Simulation summary

Formula & Space group & System & Theory & Remark & Calculated band gap E$_{g}$ [eV] & observed \\
\hline
hexagonal TaMo$_{2}$AlB$_{8}$ (tantalum molybdenum aluminum boride) & P6/mmm & - & HISS+SOC & - & 0.00 & - \\
orthorhombic MgHg$_{2}$Zn$_{2}$S$_{5}$ (magnesium mercury zinc sulfide) & Imm2 & - & r2SCAN+SOC & - & 1.10 & - \\
ZrTa3Si4Te4 & I4mm & - & GAM & - & 0.00 & - \\
tetragonal In$_{4}$N$_{2}$PAs & I$\bar{4}$ & - & HSEsol & - & 0.41 & - \\
Ti6O & P-31m & +2% uniaxial strain along [11-20] & r2SCAN & - & 0.00 & - \\
monoclinic MgHg$_{2}$Te$_{3}$ (magnesium mercury telluride) & Cm & - & DD-RSH-CAM & - & 1.07 & - \\
perovskite MgGeO$_{3}$ & Pnma & - & HSE06 & - & 5.07 & MgGeO3 (Pbca): optical gap 5.68 eV (polycrystal, 295 K, diffuse reflectance) \\
trigonal intermetallic YPd$_{2}$ZnGa$_{2}$ & P$\bar{3}$m1 & - & optB88-vdW & - & 0.00 & - \\
hexagonal intermetallic Zr$_{3}$Pb & P6$_{3}$/mmc & with the lattice vectors of Zr$_{3}$Ga & LDA & - & 0.00 & unstrained Zr3Pb (A15, Pm-3n): band gap 0 eV (a metal, no gap) \\
orthorhombic HCdOF & Pnma & - & HSE06 & - & 3.73 & - \\
LaAuSO2 & P21 & - & PBEsol & - & 1.13 & - \\
orthorhombic Cd$_{5}$Se$_{3}$Te$_{2}$ & Imm2 & (010) in-plane biaxial strain of -1.6% & DD-r2SCANH+SOC & - & 1.44 & CdSe0.6Te0.4 (hexagonal, P63mc): band gap 1.55 eV (film, optical absorption) \\
MgCu2PbTe4 & I-42m & - & LDA & - & 0.00 & - \\
ilmenite-type ZnSnO$_{3}$ & R$\bar{3}$ & - & PBEsol & - & 1.39 & band gap 3.7 eV (powder, optical absorption) \\
wolframite-type InVO$_{4}$ & - & +1.5% (100) biaxial strain, out-of-plane dimension fixed & HSE12s & - & 3.23 & - \\
Ti3C2 & R-3c & - & PBEsol+DMFT & - & 0.00 & - \\
orthorhombic BiN$_{2}$F$_{5}$ & Immm & - & HSE06+D3(BJ) & - & 4.68 & - \\
Ti2Cd & Fmmm & - & PBEsol & - & 0.00 & - \\
rhombohedral ScZn$_{2}$SbO$_{6}$ & R3 & - & HSE06 & - & 4.52 & - \\
orthorhombic Cd$_{4}$SnS$_{3}$Se$_{2}$ & Imm2 & with the lattice vectors of Pb$_{4}$SnS$_{3}$Se$_{2}$ & r2SCAN & - & 0.34 & - \\
rhombohedral intermetallic Hf$_{2}$Mn$_{3}$Fe & R$\bar{3}$m & +1% uniaxial strain parallel to [0001] & PBEsol & - & 0.00 & - \\
Si5GeSn4 & R3m & at 2 GPa & r2SCAN & - & 0.00 & - \\
monoclinic CaMg$_{3}$H$_{4}$As$_{4}$ & P2 & - & r2SCANh & - & 1.94 & - \\
triclinic Ag$_{4}$Zn$_{2}$Si$_{2}$Se$_{3}$S$_{5}$ & P1 & - & r2SCAN & - & 1.93 & - \\
CdZn3Se3Te & R3m & - & revTPSS & - & 1.03 & - \\
monoclinic Li$_{2}$HgSnSeTe$_{3}$ & Cm & +2.4% uniaxial strain parallel to [010] & HLE16 & - & 0.92 & - \\
cubic intermetallic CaYPt$_{2}$ & Fm$\bar{3}$m & - & HSE12s+SOC & - & 0.00 & - \\
cubic Co$_{2}$Si (cobalt silicide) & Fm$\bar{3}$m & (001) in-plane biaxial strain of -1% & r2SCAN+rVV10 & - & 0.00 & unstrained Co2Si (Pnma): band gap 0 eV (metallic, no gap) \\
CdSnGeZnO4 & Pm & +1.5% shear strain between [010] and [001] & PBE0+SOC & doubtful: the step to a band edge, which was taken from another method's bands, may not hold here & 2.41 & - \\
AgAlSTe & I212121 & on the lattice of AgGaSTe & evGW@r2SCAN & - & 2.25 & - \\
monoclinic Cu$_{2}$CdSiS$_{2}$Te$_{2}$ & C2 & -2% uniaxial strain parallel to [001] & LDA & - & 0.66 & - \\
monoclinic CaMg$_{3}$H$_{4}$N$_{4}$ & P2 & - & r2SCAN+rVV10 & - & 2.69 & - \\